How well do first-principles methods describe C4H12N6NiS2 (P21/c)?

### Volume
| source | value | notes |
|---|---|---|
| r2SCAN+rVV10 | 9.14 Å³/atom | calculated |
| experiment | 9.42 Å³/atom | 150 K, diffraction |